Simulation summary

Within revTPSS, Ba2 O6 Ru1 Ta1 (space group P4/mmm) is found to have a near-Fermi-level density of states (DOS, window half-width ≈ 0.2 eV) of 0.239 states/eV per atom, a spin polarization around the Fermi energy of -57.07 % and a largest local spin magnetic moment μ_spin of 0.812 Bohr magnetons.
Mo2 Ta1 (space group Fmmm) was studied in LDA (VWN), where its near-Fermi-level density of states (DOS, window half-width ≈ 0.2 eV) equals 0.535 states/eV per atom and its average vF equals 7.376 10⁵ m/s.
Within DFT (PBE), Mo3CrN4 (space group P2/m) (+1% biaxial strain in the (001) plane) (remark: doubtful) is found to have a near-Fermi-level density of states (DOS, window half-width ≈ 0.2 eV) of 0.528 states/eV per atom, an E_strained − E_unstrained of 3.921 meV per atom and an average in-plane stress (tensile positive) of 6.425 GPa.
Within r2SCAN meta-GGA, TaP (space group P-6m2) (+1.2% biaxial strain in the (0001) plane) is found to have a near-Fermi-level density of states (DOS, window half-width ≈ 0.2 eV) of 0.150 states/eV per atom, an E_strained − E_unstrained of 4.472 meV per atom and an average in-plane stress (tensile positive) of 3.857 GPa.
Ba1 O2 S1 Sn1 (space group P4/mmm) (under 8 GPa pressure) was studied in DFT (PBEsol) (remark: doubtful), where its near-Fermi-level density of states (DOS, window half-width ≈ 0.2 eV) equals 0.060 states/eV per atom.
C1 Ge2 Sn3 (space group I-4m2) was studied in r²SCAN+rVV10, where its near-Fermi-level density of states (DOS, window half-width ≈ 0.2 eV) equals 0.135 states/eV per atom.
Within DFT (PBEsol), WC-type MoP (uniaxial strain ε = -1% along [11-20]) is found to have a near-Fermi-level density of states (DOS, window half-width ≈ 0.2 eV) of 0.376 states/eV per atom, an average vF of 6.409 10⁵ m/s, an E_strained − E_unstrained of 1.265 meV per atom and an applied uniaxial stress (σ > 0 for tension) of -2.979 GPa.
A nanosheet of S2 Ta1 was studied in DFT-LDA, where its near-Fermi-level density of states (DOS, window half-width ≈ 0.2 eV) equals 0.730 states/eV per atom.
omega-Mo was studied in DFT (PBE), where its near-Fermi-level density of states (DOS, window half-width ≈ 0.2 eV) equals 1.357 states/eV per atom and its average vF equals 4.014 10⁵ m/s.
As1 Mo1 Si1 (space group P4/nmm) was studied in BLYP, where its near-Fermi-level density of states (DOS, window half-width ≈ 0.2 eV) equals 0.643 states/eV per atom.
Pd1 Si2 Zr1 (space group Pmc21) was studied in DFT (PBEsol), where its near-Fermi-level density of states (DOS, window half-width ≈ 0.2 eV) equals 0.373 states/eV per atom.
N2 Ta1 Ti1 (space group Imm2) was studied in DFT (PBEsol), where its near-Fermi-level density of states (DOS, window half-width ≈ 0.2 eV) equals 0.676 states/eV per atom and its average vF equals 2.445 10⁵ m/s.
A sheet of Hf3SnSe4Te4 was studied in rSCAN (remark: doubtful), where its near-Fermi-level density of states (DOS, window half-width ≈ 0.2 eV) equals 0.211 states/eV per atom.
PdPtP (space group P-62m) was studied in DFT (PBE), where its near-Fermi-level density of states (DOS, window half-width ≈ 0.2 eV) equals 0.602 states/eV per atom.
Cu1 O2 Sn1 (space group P4mm) was studied in r²SCAN+rVV10, where its near-Fermi-level density of states (DOS, window half-width ≈ 0.2 eV) equals 0.377 states/eV per atom and its average vF equals 3.727 10⁵ m/s.
C2 Mo1 Si1 (space group P3m1) (biaxially strained by +1.5% in the (0001) plane) was studied in r2SCAN meta-GGA, where its near-Fermi-level density of states (DOS, window half-width ≈ 0.2 eV) equals 0.428 states/eV per atom, its E_strained − E_unstrained equals 6.390 meV per atom and its average in-plane stress (tensile positive) equals 5.935 GPa.
Within r2SCAN meta-GGA, L12 Fe3Pt (space group Pm-3m) (+1% biaxial strain in the (001) plane) is found to have a near-Fermi-level density of states (DOS, window half-width ≈ 0.2 eV) of 0.847 states/eV per atom, an average vF of 3.199 10⁵ m/s, a spin polarization around the Fermi energy of -67.16 %, a largest local spin magnetic moment μ_spin of 3.062 Bohr magnetons, an E_strained − E_unstrained of -4.742 meV per atom and an average in-plane stress (tensile positive) of -4.308 GPa. In experiments on unstrained Fe3Pt (Pm-3m), the ordered moment is 2.7 μB (for Fe).
NiAs-type CrSb (+2% [11-20] uniaxial strain, lateral dimensions fixed) was studied in WC, where its near-Fermi-level density of states (DOS, window half-width ≈ 0.2 eV) equals 0.573 states/eV per atom, its average vF equals 4.539 10⁵ m/s, its spin polarization around the Fermi energy equals 33.82 % and its largest local spin magnetic moment μ_spin equals 2.875 Bohr magnetons. Experiment gives unstrained CrSb (B8_1 (NiAs type), P63/mmc) an ordered moment of 2.7 μB (for Cr, given as 2S, below Neel point, neutron diffraction).
Within SCAN, B2 Co1 Fe2 Ni1 (space group Fmm2) (biaxially strained by +2.25% in the (001) plane) is found to have a near-Fermi-level density of states (DOS, window half-width ≈ 0.2 eV) of 0.544 states/eV per atom, a spin polarization around the Fermi energy of -52.81 % and a largest local spin magnetic moment μ_spin of 2.295 Bohr magnetons.
Ca1 O6 Ru2 Sr1 (space group I-42m) (biaxially strained by -1.6% in the (001) plane) was studied in DFT (PBEsol), where its near-Fermi-level density of states (DOS, window half-width ≈ 0.2 eV) equals 0.528 states/eV per atom, its spin polarization around the Fermi energy equals -19.72 %, its largest local spin magnetic moment μ_spin equals 0.874 Bohr magnetons, its E_strained − E_unstrained equals 5.947 meV per atom and its average in-plane stress (tensile positive) equals -5.218 GPa.
I2 Mo1 Sb2 W1 (space group P-6m2) was studied in DFT-LDA, where its near-Fermi-level density of states (DOS, window half-width ≈ 0.2 eV) equals 1.056 states/eV per atom.
As1 Ga2 N1 (space group R3m) was studied in DFT (PBE), where its near-Fermi-level density of states (DOS, window half-width ≈ 0.2 eV) equals 0.135 states/eV per atom and its average vF equals 3.917 10⁵ m/s.
HfN (space group F-43m) (at 5 GPa) was studied in DFT-LDA, where its near-Fermi-level density of states (DOS, window half-width ≈ 0.2 eV) equals 0.311 states/eV per atom.
Within RPBE, NiCu2Zn (space group P4/mmm) (-1% biaxial strain in the (001) plane) is found to have a near-Fermi-level density of states (DOS, window half-width ≈ 0.2 eV) of 0.310 states/eV per atom, an average vF of 5.813 10⁵ m/s, an E_strained − E_unstrained of 1.432 meV per atom and an average in-plane stress (tensile positive) of -1.737 GPa.
Ge3 Sn1 (space group P-4m2) (biaxially strained by -2% in the (100) plane) was studied in rSCAN, where its near-Fermi-level density of states (DOS, window half-width ≈ 0.2 eV) equals 0.029 states/eV per atom, its E_strained − E_unstrained equals 9.031 meV per atom and its average in-plane stress (tensile positive) equals -2.864 GPa.
TiNbRu2 (space group Pmma) (+2% biaxial strain in the (001) plane) was studied in SCAN, where its near-Fermi-level density of states (DOS, window half-width ≈ 0.2 eV) equals 0.666 states/eV per atom.
Hf2S2SeTe (space group P3m1) was studied in revPBE, where its near-Fermi-level density of states (DOS, window half-width ≈ 0.2 eV) equals 0.315 states/eV per atom.
Within DFT-LDA, Ge1 Pd1 Si1 (space group P4/nmm) is found to have a near-Fermi-level density of states (DOS, window half-width ≈ 0.2 eV) of 0.464 states/eV per atom.
Within DFT-LDA, Al5 Ni2 (space group R-3m) ((0001)-plane biaxial strain: +1.6%, cell clamped out of plane) is found to have a near-Fermi-level density of states (DOS, window half-width ≈ 0.2 eV) of 0.398 states/eV per atom, an E_strained − E_unstrained of 5.367 meV per atom and an average in-plane stress (tensile positive) of 3.819 GPa.
Within DFT (PBE), a nanosheet of Mo1 Re1 S2 Se2 (in-plane strain: +0.5%, biaxial) is found to have a near-Fermi-level density of states (DOS, window half-width ≈ 0.2 eV) of 0.535 states/eV per atom, an E_strained − E_unstrained of 0.351 meV per atom and a mean normal membrane stress (tension positive) of 0.467 N/m.
Hf1 Pt1 Si2 (space group Pmmm) was studied in SCAN, where its near-Fermi-level density of states (DOS, window half-width ≈ 0.2 eV) equals 0.478 states/eV per atom and its average vF equals 6.036 10⁵ m/s.
C1 N3 V4 (space group P3m1) (under 1.5 GPa pressure) was studied in r2SCAN meta-GGA, where its near-Fermi-level density of states (DOS, window half-width ≈ 0.2 eV) equals 0.669 states/eV per atom.